Within rigid-ion Morse (force field), HP-clinoenstatite magnesium metasilicate (remark: without LO-TO splitting) is found to have a top optical phonon of 1007 cm⁻¹. As measured, MgSiO3 (R-3) has a highest zone-centre phonon of 802 cm⁻¹ (powder, 293 K, Raman spectroscopy).
Within r2SCAN+rVV10, Sn₂PtS₃Te₃ in P3m1 (remark: without LO-TO splitting) is found to have a top optical phonon of 311 cm⁻¹.
Within r2SCAN, ordered Cd₀.₆Hg₀.₄S₀.₂Te₀.₈ in Imm2 (remark: without LO-TO splitting) is found to have a top optical phonon of 228 cm⁻¹.
ZrTaPd₁₀ in C2/m was studied in r2SCAN (remark: without LO-TO splitting), where its top optical phonon equals 217 cm⁻¹.
Within r2SCAN, Gd₂Ru₃Pt in R-3m (remark: doubtful; without LO-TO splitting) is found to have a top optical phonon of 243 cm⁻¹.
Within r2SCAN, half-Heusler TaIrGe (+1% biaxial strain in the (110) plane) (remark: without LO-TO splitting) is found to have a top optical phonon of 208 cm⁻¹.
Mg2CdSn2Te5 in R3m (on the lattice of Mg2CdZn2Te5) was studied in PET-MAD-S 1.6 (machine-learned potential) (remark: without LO-TO splitting), where its top optical phonon equals 333 cm⁻¹.
Within r2SCAN, SiO₂ (silicon(IV) oxide) in Ibam (remark: without LO-TO splitting) is found to have a top optical phonon of 1230 cm⁻¹. Measurements on SiO2 (P42/mnm) find a highest zone-centre phonon of 966.2 cm⁻¹ (Raman).
Ca₂AlF₈ in C2/m (+3% shear strain between [100] and [010]) was studied in PBEsol (remark: without LO-TO splitting), where its top optical phonon equals 604 cm⁻¹.
ScYN₂ in Pmmm was studied in PBEsol (remark: without LO-TO splitting), where its top optical phonon equals 600 cm⁻¹.
NaIrF₆ in R-3 (+3% uniaxial strain along [1-100]) was studied in r2SCAN (remark: doubtful: the cells may be in different spin or electronic states, so their differences needn't come from the stated change; without LO-TO splitting), where its top optical phonon equals 670 cm⁻¹.
Within PBEsol, Ti₄VC₄ in I4/m (on the lattice of Ti4HfC4) (remark: without LO-TO splitting) is found to have a top optical phonon of 667 cm⁻¹.
Within PBEsol, RbAg₃Te₂ in P-3m1 (remark: without LO-TO splitting) is found to have a top optical phonon of 230 cm⁻¹.
Within PET-OMat-S (machine-learned potential), AgMnO₂ in C2/m (+1% biaxial strain in the (100) plane) (remark: not the ground state; without LO-TO splitting) is found to have a top optical phonon of 586 cm⁻¹.
Within r2SCAN, K₂HfF₄BrCl in Cm (remark: without LO-TO splitting) is found to have a top optical phonon of 576 cm⁻¹.
Within PET-OMat-S (machine-learned potential), NbWVO9 in P3m1 (remark: without LO-TO splitting) is found to have a top optical phonon of 912 cm⁻¹.
Ba₂CdTeO₆ in R-3 (+1.2% biaxial strain in the (0001) plane) was studied in r2SCAN+D3(BJ)-ATM (remark: without LO-TO splitting), where its top optical phonon equals 716 cm⁻¹. In experiments on unstrained Ba2CdTeO6 (Fm-3m), the highest zone-centre phonon is 745 cm⁻¹ (powder, Raman).
AgIn₂BiI₆ in R3 was studied in r2SCAN (remark: without LO-TO splitting), where its top optical phonon equals 120 cm⁻¹.
Hg₂Ag₃ in C2/m was studied in r2SCAN (remark: without LO-TO splitting), where its top optical phonon equals 119 cm⁻¹.
beta-GaSe in P63/mmc (-1.5% uniaxial strain along [1-100]) was studied in HSE06+D3 (remark: without LO-TO splitting), where its top optical phonon equals 313 cm⁻¹. In the lab, unstrained GaSe (hexagonal layered (beta), P63/mmc) shows a highest zone-centre phonon of 306.4 cm⁻¹ (single crystal, Raman scattering).
PbS2 in Fd-3m (on the lattice of SnS2) was studied in r2SCAN (remark: without LO-TO splitting), where its top optical phonon equals 293 cm⁻¹.
B₃N₂P in I-4m2 (+3% uniaxial strain along [100]) was studied in PBEsol (remark: without LO-TO splitting), where its top optical phonon equals 1015 cm⁻¹.
Within PBEsol, InBiSe₂ in R3m (remark: without LO-TO splitting) is found to have a top optical phonon of 141 cm⁻¹.
LuZr₃In₂ in P-3m1 (on the lattice of HfZr3In2) was studied in HSE06 (remark: without LO-TO splitting), where its top optical phonon equals 212 cm⁻¹.